Computed values

cesium hexafluoroaurate (space group R-3m, #166), +0.5% biaxial strain in the (0001) plane | HSE | theoretical bandgap energy: 4.76 eV
TiV3C2N2 (space group I4/mmm, #139), on the lattice of TiNb3C2N2 | HSE12s | theoretical bandgap energy: 0.00 eV
Zr2V3Al (space group R-3m, #166) | HSE | theoretical bandgap energy: 0.00 eV
RbH2SI (space group Pmma, #51) | GGA-PBEsol | theoretical bandgap energy: 3.85 eV
zinc metatitanate (space group Cmc21, #36) | r²SCAN | theoretical bandgap energy: 2.79 eV; vs expt.: ZnTiO3 (R-3): band gap 3.1 eV
BaSrAgBi (space group F-43m, #216), +3% biaxial strain in the (111) plane | HSE | theoretical bandgap energy: 0.22 eV
WMoSn (space group I4/mmm, #139), -0.5% biaxial strain in the (001) plane | HSE | theoretical bandgap energy: 0.00 eV
In3NP2 (space group C222, #21) | HSE | theoretical bandgap energy: 0.24 eV
Ag3Ge (space group Pm-3m) | LDA (VWN) | theoretical bandgap energy: 0.00 eV
3R-InCuO2 | HSEsol | theoretical bandgap energy: 1.61 eV
β-indium monoselenide, +1% uniaxial strain along [11-20], other dimensions held | HSE06+D3 | theoretical bandgap energy: 1.19 eV; vs expt.: InSe (P63/mmc): band gap 1.34 eV (as the energy of the lowest free exciton, at 17 K, by optical absorption, on a single crystal)
TiSnS3Se (space group Pm, #6), at 2 GPa | HSEsol | theoretical bandgap energy: 0.00 eV
Sr2AlAsO6 (space group Fm-3m) | DD-r2SCANH | theoretical bandgap energy: 4.57 eV
GeC (space group P42/mnm) | AM05 | theoretical bandgap energy: 2.16 eV
YTaAs (space group I4/mmm, #139), +2.25% biaxial strain in the (001) plane | HSEsol | theoretical bandgap energy: 0.00 eV
Hf3SeS4Te (space group P1, #1) | r2SCANh | theoretical bandgap energy: 1.42 eV
VRhGe (space group F-43m, #216) | HSE | theoretical bandgap energy: 1.34 eV
4H-silicon carbide | HSE | theoretical bandgap energy: 3.17 eV; vs expt.: band gap 3.2 eV (4H, 300 K)
KZrO3 (space group C2/m) | DD-r2SCANH | theoretical bandgap energy: 6.27 eV
CsBi2F7 (space group Cmmm, #65) | HSE | theoretical bandgap energy: 4.90 eV
HfNbFe (space group Imma, #74), on the lattice of TaNbFe | HISS | theoretical bandgap energy: 0.00 eV
O (space group P42/mnm) | HSE06+D3 (remark: doubtful: two programs disagree under rVV10) | theoretical bandgap energy: 4.07 eV
Y3ZrN4 (space group Cmmm) | HSE | theoretical bandgap energy: 0.00 eV
Pb4SiGe3 (space group Pmm2) | DFT-LDA | theoretical bandgap energy: 0.00 eV
Hg2TeSe (space group P-4m2, #115) | WC | theoretical bandgap energy: 0.00 eV
BaSr3SbBr5 (space group Imm2, #44), -1.6% biaxial strain in the (010) plane | GGA-PBEsol | theoretical bandgap energy: 1.23 eV
cobalt digermanide (space group P-62m, #189) | GGA-PBEsol | theoretical bandgap energy: 0.00 eV; vs expt.: CoGe2 (phase not stated): band gap 0 eV (metallic, no gap)
Ba4SrAu2S7O (space group Cm, #8), +1.5% biaxial strain in the (100) plane | HSE | theoretical bandgap energy: 1.12 eV
Sc2RuNi (space group P4/mmm, #123) | vdW-DF3-opt2 | theoretical bandgap energy: 0.00 eV
CaFe2I6 (space group C2/m), on the lattice of PbFe2I6 | HSE | theoretical bandgap energy: 2.89 eV
CaAuAl (space group P4/nmm, #129) | HSE | theoretical bandgap energy: 0.00 eV
Zr3HfO8 (space group I-42m, #121) | GGA-PBEsol | theoretical bandgap energy: 4.11 eV